Calculated properties

We ran PW91 on GaAl2 (P-3m1) and found that its density of states within about 0.2 eV of the Fermi level is 0.390 states/eV per atom and its mean Fermi velocity is 13.68 10⁵ m/s.

We ran DFT-LDA on Sr2MoVO6 (P4/mmm) and found that its density of states within about 0.2 eV of the Fermi level is 0.349 states/eV per atom.

We ran DFT (PBE) on BaSrNb2O6 (P4/mmm) and found that its density of states within about 0.2 eV of the Fermi level is 0.255 states/eV per atom.

We ran RPBE on RhCo4Ag (P-6) (+4.5% biaxial strain in (10-10), no Poisson relaxation) and found that its density of states within about 0.2 eV of the Fermi level is 1.070 states/eV per atom, its spin polarisation near the Fermi level is -70.37 %, its largest spin moment on one atom is 1.878 μB, its energy relative to the unstrained cell is 54.43 meV/atom and its mean in-plane stress, positive in tension is 12.39 GPa.

We ran optB88-vdW on VSnS4 (P-3m1) (remark: doubtful) and found that its density of states within about 0.2 eV of the Fermi level is 0.321 states/eV per atom and its spin polarisation near the Fermi level is 90.01 %.

We ran DFT-LDA on Zr2Ir (I4/mcm) (-0.5% biaxial strain in the (001) plane) and found that its density of states within about 0.2 eV of the Fermi level is 1.087 states/eV per atom, its energy relative to the unstrained cell is 0.925 meV/atom and its mean in-plane stress, positive in tension is -1.567 GPa.

When ordered Ta0.2Nb0.8As (C2/m) is calculated with BLYP, the density of states within about 0.2 eV of the Fermi level is 0.619 states/eV per atom.

When Fe6CoNi (Amm2) is calculated with revPBE, the density of states within about 0.2 eV of the Fermi level is 0.954 states/eV per atom, the spin polarisation near the Fermi level is -35.87 % and the largest spin moment on one atom is 2.575 μB.

We ran r2SCAN meta-GGA on MgAl4 (I4/mmm) (remark: doubtful) and found that its density of states within about 0.2 eV of the Fermi level is 0.363 states/eV per atom.

When Pd4AuAgSn4 (Pm) is calculated with r2SCAN meta-GGA, the density of states within about 0.2 eV of the Fermi level is 0.328 states/eV per atom.

We ran DFT-LDA on Ge2Al2Se5 (P-3m1) and found that its density of states within about 0.2 eV of the Fermi level is 0.038 states/eV per atom.

Experimentally, Ni (Fm-3m) has an ordered moment of 0.6 μB (for Ni, reduced to saturation at 0 K). We ran rSCAN on nickel (Im-3m) and found that its density of states within about 0.2 eV of the Fermi level is 1.137 states/eV per atom, its mean Fermi velocity is 3.747 10⁵ m/s, its spin polarisation near the Fermi level is -72.61 %, its largest spin moment on one atom is 0.617 μB and its energy relative to the fcc structure is 111.8 meV/atom.

We ran DFT (PBEsol) on Sb2POCl (P4/nmm) and found that its density of states within about 0.2 eV of the Fermi level is 0.186 states/eV per atom.

When RuRh (C2) (at p = 8 GPa) is calculated with r2SCAN meta-GGA, the density of states within about 0.2 eV of the Fermi level is 0.887 states/eV per atom.

When AuAl3 (I4/mmm) is calculated with DFT (PBEsol), the density of states within about 0.2 eV of the Fermi level is 0.348 states/eV per atom and the mean Fermi velocity is 12.24 10⁵ m/s.

When Ti3Cu2Al2 (I4mm) (-4.5% biaxial strain parallel to (001)) is calculated with r2SCAN meta-GGA, the density of states within about 0.2 eV of the Fermi level is 0.652 states/eV per atom, the energy relative to the unstrained cell is 31.02 meV/atom and the mean in-plane stress, positive in tension is -7.444 GPa.